{"compound": "MgHg2SeTe2", "space_group": "P3m1", "method": "DFT-r2SCAN", "lowest zone-centre optic mode frequency (negative when imaginary) [cm^-1]": 19.88, "isotropic average of the lattice thermal conductivity tensor at 300 K [W/(m K)]": 0.990, "κ_lat ⊥ c at 300 K [W/(m K)]": 1.107, "phonon thermal conductivity along the c-axis at 300 K [W/(m K)]": 0.755, "Tr(κL)/3 at 300 K with zero isotopic mass variance [W/(m K)]": 0.994}
{"compound": "ordered In0.6Al0.4P0.6Sb0.4", "space_group": "R3m, No. 160", "method": "DFT-HSE06", "V/N [Å³/atom]": 27.0}
{"compound": "Ni5GeSn", "space_group": "P4/mmm, No. 123", "method": "DFT-PBEsol", "ρ(300 K) [μΩ cm]": 22.2}
{"compound": "InAlPBi", "space_group": "P222_1, No. 17", "method": "DFT (LDA)", "remark": "without LO-TO splitting", "highest-frequency Γ mode without LO–TO splitting [cm^-1]": 370}
{"compound": "Sr4SbTe2Cl", "space_group": "I4/mmm, No. 139", "method": "DFT-HSE06", "V/N [Å³/atom]": 36.4}
{"compound": "ordered In0.4Al0.6As0.8Sb0.2", "space_group": "R3m, No. 160", "method": "DD-r2SCANH+SOC", "theoretical minimum direct band gap [eV]": 1.065}
{"compound": "ordered CdSn0.5Si0.5As2", "space_group": "I-42m, No. 121", "system": "uniaxial [100] strain of +1.2%", "method": "MACE-MPA-0 (machine-learned potential)", "remark": "without LO-TO splitting", "highest-frequency Γ mode without LO–TO splitting [cm^-1]": 326}
{"compound": "GaAuTe2", "space_group": "P1, No. 1", "method": "M08-SO", "theoretical bandgap energy [eV]": 2.56}
{"compound": "ZnCdGe2As4", "space_group": "I-4", "method": "DFT-r2SCAN", "E_form [eV atom⁻¹]": -0.18}
{"compound": "ZnTe", "space_group": "P6422", "system": "+6.75% shear strain between [0001] and [1-100]", "method": "DFT-r2SCAN", "lowest zone-centre optic mode frequency (negative when imaginary) [cm^-1]": 50.64}
{"compound": "Sn2AgYS4", "space_group": "P2/m, No. 10", "system": "uniaxial [001] strain of +2%", "method": "DD-r2SCANH", "theoretical minimum direct band gap [eV]": 1.502}
{"compound": "ordered Mg0.5Zn0.5O", "space_group": "P4/mmm, No. 123", "system": "uniaxial [110] strain of +3%", "method": "rigid-ion Morse (force field)", "strain energy [meV/atom]": 5.470, "applied uniaxial stress (σ > 0 for tension) [GPa]": 5.915}
{"compound": "ordered In0.4Al0.6As", "space_group": "I-4m2, No. 119", "method": "DFT-PBEsol", "elastic stiffness coefficient c33 [GPa]": 93.20, "elastic stiffness coefficient c44 [GPa]": 43.54, "Poisson's ratio from the Hill-averaged bulk and shear moduli": 0.281, "empirical Vickers hardness estimate [GPa]": 5.061, "speed of sound (longitudinal, polycrystalline) [km s⁻¹]": 4.906, "polycrystalline shear wave velocity [km s⁻¹]": 2.707}
{"compound": "ZrSc3", "space_group": "Cmmm, No. 65", "method": "PET-OMat-S (machine-learned potential)", "bulk modulus B0 [GPa]": 59}
{"compound": "2H-WSe2", "space_group": "P63/mmc", "expt.": "a = 3.28 Å, density = 9.32 g/cm³", "method": "r2SCAN+rVV10", "unit cell dimension a [Å]": 3.305, "lattice constant c [Å]": 13.17, "density [g cm⁻³]": 9.112, "mean nearest-neighbor separation [Å]": 2.534}
{"compound": "EuGe2-type barium disilicide", "system": "at p = 0.5 GPa", "method": "DFT-r2SCAN", "N(E) within ~0.2 eV of EF [states/eV per atom]": 0.284, "⟨vF⟩ [10⁵ m/s]": 5.705, "G_Hill [GPa]": 42.04, "VRH Young's modulus [GPa]": 101.4, "elastic stiffness coefficient c11 [GPa]": 124.2, "elastic stiffness coefficient c12 [GPa]": 33.92}
{"compound": "CaAgP", "space_group": "F-43m", "method": "vdW-DF-cx", "theoretical minimum direct band gap [eV]": 0.293}
{"compound": "TiGe3C4", "space_group": "R3m", "method": "AM05", "electron effective mass [m0]": 0.69}
{"compound": "PtRb2Se2", "space_group": "Immm, No. 71", "system": "under biaxial strain of +3.6% in the (100) plane, other dimensions fixed", "method": "DFT-PBEsol", "remark": "without LO-TO splitting", "highest-frequency Γ mode without LO–TO splitting [cm^-1]": 212}
{"compound": "magnesium orthosilicate (Mg2SiO4)", "space_group": "P-3m1, No. 164", "system": "uniaxial [11-20] strain of +2.4%", "expt.": "unstrained Mg2SiO4 (Pnma): volume = 10.34 Å³/atom (diffraction)", "method": "vdW-DF2", "V/N [Å³/atom]": 11.1}
{"compound": "GaRu2Y2", "space_group": "Immm, No. 71", "method": "SevenNet-0 (machine-learned potential)", "E_form [eV atom⁻¹]": -0.56}
{"compound": "HgP2", "space_group": "Pna2_1, No. 33", "method": "DFT-r2SCAN", "lowest zone-centre optic mode frequency (negative when imaginary) [cm^-1]": 41.54, "mean clamped-ion dielectric constant": 11.65, "mean long-wavelength refractive index": 3.414}
{"compound": "Co2Si", "space_group": "P-62m", "expt.": "Co2Si (Pnma): formation enthalpy = -115 kJ/mol, or -0.399 eV/atom (298 K)", "method": "DFT-HSE06", "E_form [eV atom⁻¹]": -0.28}
{"compound": "ordered Mg0.2Hg0.6Zn0.2Te", "space_group": "R3m, No. 160", "system": "at p = 3 GPa", "method": "DFT-HSE06", "theoretical bandgap energy [eV]": 0.76}